Calculated properties

At the r²SCAN level, Al_Cd in CdInSbSe (space group R3m, rhombohedral) (1 in 7) (remark: doubtful) shows an energy of substitution of 0.58 eV.
According to PBEsol+D3(BJ), the Sr2AgBi(110) surface (space group Fm-3m, cubic) (14.0 Å film) has a WF of 2.47 eV.
At the r2SCAN+SOC level, Si_Al in Cu9GaAl2 (space group P4/mmm, tetragonal) (1 in 8) shows a density of states within about 0.4 eV of the Fermi energy of 0.277 states/eV per atom.
Experimentally, RbPb2Br5 (I4/mcm) has an optical gap of 3.47 eV (polarized optical absorption edge). According to PBEsol+D3(BJ), RbPb2Br5 (space group I4/mcm, tetragonal) has a calculated largest eigenvalue gap in the neighborhood of the Fermi level of 2.843 eV and a calculated E_gap (HOMO-LUMO) of 2.843 eV.
According to GGA-PBEsol, neutral Vac_Ga in CrCo2GaC (space group P4/mmm, tetragonal) (30-atom cell, from the pure elements) has a defect formation energy of 2.51 eV.
At the r²SCAN level, Cd4Hg2Se5Te (space group Cm) shows a calculated bandgap of 0.28 eV.
According to HISS, the (10-10) surface of Tl2MnSnCl6 (space group R-3) (8.6 Å film) (remark: not the ground state; doubtful: it includes the strain energy of another functional's geometry) has a γ_surf of 0.08 J/m2.
At the r²SCAN level, the NiAuIn2(10-10) surface (space group P-3m1, trigonal) (10.8 Å film) shows a mean NN distance of 2.591 Å, a vertical distance between the film's topmost and bottommost nuclei of 9.208 Å and a minimum atomic pair distance r_min of 2.556 Å.
At the GGA-PBEsol level, neutral Vac_Ag (next to 10 Ag and 2 Pd) in PdAg8 (space group I4/mmm, tetragonal) (27-atom cell, Pd-rich) shows a defect formation energy of 1.15 eV.
According to r²SCAN, the Rb2SnZn2Te4(010) surface (space group C2/m, monoclinic) (4.4 Å film) has a γ_surf of 0.22 J/m2.
According to r²SCAN, SiO2 (space group P1, triclinic) has an a of 4.917 Å, a b of 7.087 Å and a cell parameter along the c axis of 7.093 Å.
According to r²SCAN, neutral Bi_i in BaPtBiO6 (space group P312, trigonal) (27-atom cell, from the pure elements) has a defect formation energy of -3.17 eV.
According to r2SCAN+D3(BJ), neutral Te_Ti in Hf2TiTe6 (space group R-3, rhombohedral) (36-atom cell) has an average outward relaxation of the first-neighbor shell around the defect of 0.155 Å and a largest atomic shift in the host crystal of 0.169 Å.
At the r2SCAN+SOC level, PtAg3Zn4 (space group P4/mmm, tetragonal) (remark: doubtful: it includes the strain energy of another functional's geometry) shows a ΔH_f of -0.17 eV/atom.
According to vdW-DF-C09, Sr2Ca2S3O (space group Imm2, orthorhombic) has a direction-averaged hole mass m_h (harmonic mean) of 0.759 m₀.
At the GGA-PBEsol level, ZrTiSn (space group I4/mmm) shows a density of states within about 0.2 eV of the Fermi energy of 1.029 states/eV per atom, a spin polarization near the Fermi level of -7.85 %, a Hill shear modulus of 47.62 GPa, a VRH Young's modulus of 125.8 GPa, a C11 of 139.9 GPa and a C12 of 109.8 GPa.
According to GGA-PBEsol, W8Cr (space group I4/mmm, tetragonal) has a bulk modulus of 316 GPa.
According to r²SCAN, Cs2K2Zn4Sb3P (space group Cm, monoclinic) has an average bond length from Sb to its 3 closest atoms of 2.603 Å and an average bond length from P to its 3 closest atoms of 2.445 Å.
At the r2SCAN+SOC level, neutral Vac_N (next to 6 Nb) in TaNb7N5 (space group Amm2, orthorhombic) (26-atom cell, from the pure elements) (remark: doubtful: it includes the strain energy of another functional's geometry) shows a defect formation energy of 2.67 eV.
At the DFT-LDA level, neutral N_C in Hf4Ti2CN5 (space group P3m1, trigonal) (48-atom cell, from the pure elements) (remark: doubtful: it includes the strain energy of another functional's geometry) shows a defect formation energy of -2.32 eV.
At the GGA-PBEsol level, a neutral Cu-on-Pt antisite in Pt2NiCu5 (space group Pbam) (32-atom cell) shows a density of states within about 0.4 eV of the Fermi energy of 0.749 states/eV per atom.
According to r²SCAN, neutral Vac_In (site 6 of 7) in In7As3Sb4 (space group Cm, monoclinic) (42-atom cell, from the pure elements) has a defect formation energy of 2.50 eV.
According to GGA-PBEsol, AgTeF6 (space group Fm-3m, cubic) has a ΔH_f of -1.78 eV/atom.
According to HSE, Ag_Pd in PdNiGa (space group P4/nmm, tetragonal) (1 in 8) has a density of states within about 0.4 eV of the Fermi energy of 0.335 states/eV per atom.
According to r2SCANh, Ba6HfZr3O14 (space group Amm2) has a calculated bandgap of 4.60 eV.
According to mBEEF, B_P in MgNiP (space group P63/mmc, hexagonal) (1 in 8) has a density of states within about 0.4 eV of the Fermi energy of 0.435 states/eV per atom.
At the sX-LDA level, a (11-20) thin film of RbBS2 (about 8 Å thick) shows a calculated bandgap of 3.38 eV.
According to r²SCAN, Y3Fe4Ga4 (space group I-43m, cubic) has a calculated bandgap of 0.00 eV.
At the vdW-DF-C09 level, a neutral Ag interstitial in Sr2MgAg3Al4 (space group P-4m2) (30-atom cell) shows a density of states within about 0.4 eV of the Fermi energy of 0.495 states/eV per atom.
According to PET-OMAD-S+D3(BJ) (machine-learned potential), KBrF6 (space group R-3m) has a V/N of 14.9 Å^3/atom.
At the HSE level, IrRhGe4 (space group I41/amd, tetragonal) (remark: doubtful: it includes the strain energy of another functional's geometry) shows a ΔH_f of -0.36 eV/atom.
At the GGA-PBEsol level, a neutral Cd vacancy (next to 4 S) in Cd2Zn3S3Se2 (space group Imm2) (30-atom cell) (remark: doubtful: the moment doesn't fit the electron count, so bands are partly filled on this k-mesh) shows a total magnetization of the cell of 0.986 Bohr magnetons and a max. atomic spin moment m_s of 0.128 Bohr magnetons.